[Tersoff (force field)] Ge5Si3 in Cm, -2% biaxial strain in the (010) plane (remark: without LO-TO splitting): highest Γ-point phonon frequency = 464 cm⁻¹
[r²SCAN] PbSn2Ca3Te6 in C2/m, (001) in-plane biaxial strain of +1%, no out-of-plane cell relaxation (remark: without LO-TO splitting): highest Γ-point phonon frequency = 159 cm⁻¹
[rVV10] germanium monoselenide in R-3m, same cell size and shape as GeTe (remark: without LO-TO splitting): highest Γ-point phonon frequency = 199 cm⁻¹; vs observed: unstrained GeSe (gamma, hexagonal layered, P63mc): highest zone-centre phonon = 269 cm⁻¹ (Raman spectroscopy)
[PET-OMAD-S (machine-learned potential)] PtSe in P42/mmc (remark: without LO-TO splitting): highest Γ-point phonon frequency = 279 cm⁻¹
[MACE-MPA-0 (machine-learned potential)] Ni2AgAl3 in Cmmm (remark: without LO-TO splitting): highest Γ-point phonon frequency = 336 cm⁻¹
[PET-MAD-S 1.6+D3(BJ) (machine-learned potential)] GaInLu2N4 in Amm2 (remark: without LO-TO splitting): highest Γ-point phonon frequency = 619 cm⁻¹
[MACE-MPA-0 (machine-learned potential)] Fe3Co2 in C2/m (remark: without LO-TO splitting): highest Γ-point phonon frequency = 279 cm⁻¹
[r²SCAN] AlScF6 in Fm-3m (remark: without LO-TO splitting): highest Γ-point phonon frequency = 686 cm⁻¹
[r²SCAN] Th2NiMgN4 in Pmm2 (remark: without LO-TO splitting): highest Γ-point phonon frequency = 601 cm⁻¹
[GFN1-xTB (tight binding)] tungsten in Pm-3n, (001) in-plane biaxial strain of +1.5%, no out-of-plane cell relaxation (remark: without LO-TO splitting): highest Γ-point phonon frequency = 370 cm⁻¹
[PET-OMat-S+D3(BJ) (machine-learned potential)] Zn2SiGeSe6 in R3 (remark: without LO-TO splitting): highest Γ-point phonon frequency = 350 cm⁻¹
[PBEsol] AlRhF6 in R-3, -1.5% uniaxial strain along [1-100] (remark: without LO-TO splitting): highest Γ-point phonon frequency = 644 cm⁻¹
[AM05] caesium niobate in P4mm (remark: without LO-TO splitting): highest Γ-point phonon frequency = 852 cm⁻¹
[HSEsol] cubic perovskite KTO, under +2.4% shear between [001] and [110] (remark: without LO-TO splitting): highest Γ-point phonon frequency = 559 cm⁻¹; vs observed: unstrained KTaO3 (Pm-3m): highest zone-centre phonon = 546 cm⁻¹ (single crystal, 300 K, hyper-Raman scattering)
[HSE06] ZnHgMgSe3 in P3m1, (11-20) in-plane biaxial strain of -3%, no out-of-plane cell relaxation (remark: without LO-TO splitting): highest Γ-point phonon frequency = 318 cm⁻¹
[SevenNet-0 (machine-learned potential)] cobalt monosilicide in Pnma, uniaxial ε_[010] = +1%, ε_⊥ = 0 (remark: without LO-TO splitting): highest Γ-point phonon frequency = 388 cm⁻¹; vs observed: unstrained CoSi (P213): highest zone-centre phonon = 420 cm⁻¹ (single crystal, infrared reflectivity)